{"compound": "hexagonal MgB₂", "method": "BLYP", "volume per atom [A^3/atom]": 10.0, "expt.": "volume = 9.68 Å³/atom (diffraction)"}
{"compound": "Ti₃Si₄C₇", "space_group": "R3m", "system": "(101̄0) plane strained biaxially by -1%", "method": "PBEsol", "volume per atom [A^3/atom]": 11.2}
{"compound": "ordered In₀.₂₅Ga₀.₅Al₀.₂₅As", "space_group": "P4̄2m", "method": "r2SCAN-L", "volume per atom [A^3/atom]": 24.3}
{"compound": "InFeNAs", "space_group": "R3m", "method": "LDA", "remark": "doubtful", "volume per atom [A^3/atom]": 15.3}
{"compound": "ZrTiPd", "space_group": "P4/nmm", "system": "-0.8% biaxial strain in the (001) plane", "method": "EAM (force field)", "remark": "doubtful: it relaxed to a cell whose proportions differ from the given one's by over 8%", "volume per atom [A^3/atom]": 19.0}
{"compound": "3R-TaS₂", "space_group": "R3m", "system": "(0001) plane strained biaxially by +2%", "method": "rVV10", "volume per atom [A^3/atom]": 20.7, "expt.": "unstrained TaS2 (Fmm2): volume = 35.06 Å³/atom (diffraction)"}
{"compound": "dhcp Pd", "space_group": "P63/mmc", "system": "-1.6% uniaxial strain along [11-20]", "method": "GFN1-xTB (tight binding)", "volume per atom [A^3/atom]": 15.9, "expt.": "unstrained Pd (Fm-3m): volume = 14.75 Å³/atom (diffraction)"}
{"compound": "AlYPd₂", "space_group": "P4/mmm", "method": "TM", "volume per atom [A^3/atom]": 17.3}
{"compound": "Ga₄SiO₈", "space_group": "C2/m", "system": "(001) plane strained biaxially by +4.5%", "method": "r²SCAN", "volume per atom [A^3/atom]": 11.1}
{"compound": "Sr₂Au₄ZnAgAl₄", "space_group": "C2/m", "system": "P = 2 GPa", "method": "BEEF-vdW", "volume per atom [A^3/atom]": 21.2}
{"compound": "Ni3C", "space_group": "R-3c", "system": "+2% biaxial strain in the (10-10) plane", "method": "HSEsol", "volume per atom [A^3/atom]": 9.4}
{"compound": "NiAl₇", "space_group": "C2/m", "method": "PET-OMat-S (machine-learned potential)", "volume per atom [A^3/atom]": 15.2}
{"compound": "ordered YPdCd₀.₅Hg₀.₅Ge₂", "space_group": "C222", "method": "optPBE-vdW", "volume per atom [A^3/atom]": 20.3}
{"compound": "Y₂Rh₂Cu", "space_group": "Immm", "method": "PET-OMat-S (machine-learned potential)", "volume per atom [A^3/atom]": 19.6}
{"compound": "TiTa₄", "space_group": "R3̄m", "system": "(0001) plane strained biaxially by -2.4%", "method": "mBEEF", "volume per atom [A^3/atom]": 16.8}
{"compound": "gamma′-TiCo₃", "system": "(110) plane strained biaxially by -2.4%", "method": "MEAM (force field)", "volume per atom [A^3/atom]": 11.4, "expt.": "unstrained TiCo3 (Pm-3m): volume = 11.80 Å³/atom (diffraction)"}